Simulation summary

We ran revPBE+D3(BJ) on ordered GaP0.8Sb0.2 (space group Imm2) (remark: doubtful: it includes the strain energy of another functional's geometry) and found that its heat of formation is -0.3 eV per atom. When In3Ga3N4As2 (space group Cm) (+3% (001) biaxial strain, out-of-plane dimension fixed) is calculated with DFT (PBEsol), the average nearest-neighbor distance is 2.099 Å, the shortest Ga–neighbor distance in the first coordination shell is 1.957 Å and the largest Ga–ligand distance in the first coordination shell is 2.783 Å. We ran WC on ZrHfO4 (space group P4/mmm) and found that its computed band-gap energy is 3.4 eV. When HfNbC2 (space group P4/mmm) is calculated with DFT (PBEsol), the average volume per atom is 12 Å3/atom. When RuFe3C4 (space group R3) (-2.25% isotropic strain within the (11-20) plane) is calculated with DFT (PBE) (remark: doubtful: the gap is so narrow that the bands may be inverted), the hole eff. mass (directional harmonic avg.) is 2.293 m_e. We ran SCAN on beta-NaHSO4 (+1.2% shear deformation between [100] and [010]) and found that its CBM effective mass is 0.54 m_e. We ran PET-OMAD-S (machine-learned potential) on a sheet of TaS2 (isotropic in-plane strain of -1.2%) and found that its lowest optical phonon frequency at Γ (imaginary shown as negative) is 240.6 cm⁻¹. When LiC (space group Immm) (+3% biaxial strain in the (001) plane) is calculated with DFT (PBEsol), the a-axis length is 3.695 Å, the cell parameter along the b axis is 4.976 Å, the lattice constant c is 5.285 Å, the calculated density is 1.295 g/cm3, the average nearest-neighbor distance is 1.754 Å and the shortest Li–neighbor distance in the first coordination shell is 2.246 Å. Experiment gives LiC (Immm) a = 3.652, b = 4.831, c = 5.434 Å (diffraction, on the paper's own axes). Experiment gives unstrained LiC (orthorhombic, Immm) a density of 1.3 g/cm³. When Ge2SbNbO6 (space group Amm2) is calculated with r2SCAN meta-GGA, the computed band-gap energy is 1.9 eV. When Ni4GaGe3 (space group Pmc21) is calculated with DFT (PBE), the a-axis length is 3.823 Å, the cell parameter along the b axis is 11.52 Å and the lattice constant c is 4.957 Å. When Ba3Cd2As4 (space group C2/m) is calculated with DFT (PBE), the a-axis length is 17.26 Å, the cell parameter along the b axis is 4.646 Å, the lattice constant c is 7.403 Å, the calculated density is 5.655 g/cm3, the average nearest-neighbor distance is 2.921 Å and the β (conventional cell) is 112.1 deg. As measured, it has a = 17.089, b = 4.608, c = 7.304 Å (single crystal, 296 K, single-crystal X-ray diffraction, on the paper's own axes). When Sm2NbVO8 (space group I-4) is calculated with SevenNet-0 (machine-learned potential), the lowest optical phonon frequency at Γ (imaginary shown as negative) is 95.76 cm⁻¹. When rock-salt ZrC is calculated with DFT (PBE), the average volume per atom is 13 Å3/atom. When ZrC (Fm-3m) is measured, the volume is 12.98 Å³/atom (298 K, diffraction). We ran PBE0@PBE on InGaSnO5 (space group P2/m) and found that its computed lowest direct bandgap is 3.617 eV. When vacancy-ordered double perovskite Rb2SnBr6 (space group Fm-3m) (-2.25% biaxial strain in the (001) plane, other dimensions held) is calculated with GLLB-SC (remark: doubtful), the hole eff. mass (directional harmonic avg.) is 1.163 m_e. We ran DFT (PBEsol) on AlB3N2P2 (space group P3m1) and found that its computed lowest direct bandgap is 0.944 eV. When a sheet of WSeTe (uniaxially strained by +6% along a shortest lattice vector) is calculated with PW91, the E_vac − E_F is 4.9 eV. We ran DFT (PBEsol) on InGaAlAs3 (space group Pmn21) and found that its total energy with respect to the Cm-ordered phase is 6.277 meV atom⁻¹. We ran LAK on Re3B (space group Cmcm) (external pressure of 10 GPa) and found that its electronic DOS in a window of about ±0.2 eV centered on the Fermi energy is 0.505 states/eV per atom. When KLuF4 (space group R-3m) is calculated with DFT (PBEsol) (remark: without LO-TO splitting), the highest-frequency Γ mode without LO–TO splitting is 473 cm⁻¹. When cubic K2SiF6 (space group Fm-3m) is calculated with GW (G0W0 from PBE), the computed lowest direct bandgap is 11.81 eV. When it is measured, the optical gap is 9.6 eV (powder, 7.3 K, exciton peak in synchrotron VUV luminescence excitation spectrum). When ordered ZnS0.5Te0.5 (space group P-4m2) is calculated with PBE+D3, the c33 is 80.42 GPa, the c44 is 35.84 GPa, the Poisson's ratio (Voigt–Reuss–Hill average) is 0.306, the isotropic aggregate V_P is 4.348 km/s, the S-wave velocity of the polycrystalline material is 2.301 km/s and the Θ_D (elastic) is 266.4 K. When Ta2WGe6 (space group C222) (-4.5% uniaxial strain along [100], other dimensions held) is calculated with DFT-LDA, the electronic DOS in a window of about ±0.2 eV centered on the Fermi energy is 0.315 states/eV per atom. We ran LAK on Zn2SbAsO7 (space group C2/m) (remark: doubtful: it includes the strain energy of another functional's geometry) and found that its heat of formation is -1.6 eV per atom. When PtNi3 (space group C2/m) is calculated with DFT (PBE), the magnetic moment per atom is 0.6 μB per atom. In experiments on Ni0.75Pt0.25 (alloy), the saturation moment per atom is 0.44 μB. When YBCO (YBa2Cu3O7) (+0.5% biaxial strain in the (001) plane) is calculated with r2SCAN+D3(BJ), the computed band-gap energy is 0.0 eV. When orthorhombic ZnSiN2 (-0.5% isotropic strain within the (001) plane) is calculated with SevenNet-l3i5 (machine-learned potential), the average volume per atom is 11 Å3/atom. We ran DFT-LDA on RhIr3O8 (space group Cmmm) (+2% isotropic strain within the (001) plane) and found that its largest O–ligand distance in the first coordination shell is 1.989 Å and its out-of-plane strain normal to (001) is -1.361 %. When CuGaTe2 (space group P4/mmm) is calculated with DFT (PBEsol), the average volume per atom is 22 Å3/atom. When Zr2NbRu3Si3 (space group Amm2) (-3% [010] uniaxial strain, lateral dimensions fixed) is calculated with DFT (PBE), the electronic DOS in a window of about ±0.2 eV centered on the Fermi energy is 0.576 states/eV per atom. When Nb2WMo2 (space group R-3m) (-1% biaxial strain in the (0001) plane) is calculated with r2SCAN meta-GGA, the a-axis length is 4.495 Å, the lattice constant c is 14.10 Å, the calculated density is 11.34 g/cm3, the average nearest-neighbor distance is 2.744 Å, the shortest Mo–neighbor distance in the first coordination shell is 2.732 Å and the largest Mo–ligand distance in the first coordination shell is 2.837 Å. When Cd2Sn2S3Se (space group Cm) is calculated with PBE+SOC, the computed lowest direct bandgap is 0.590 eV.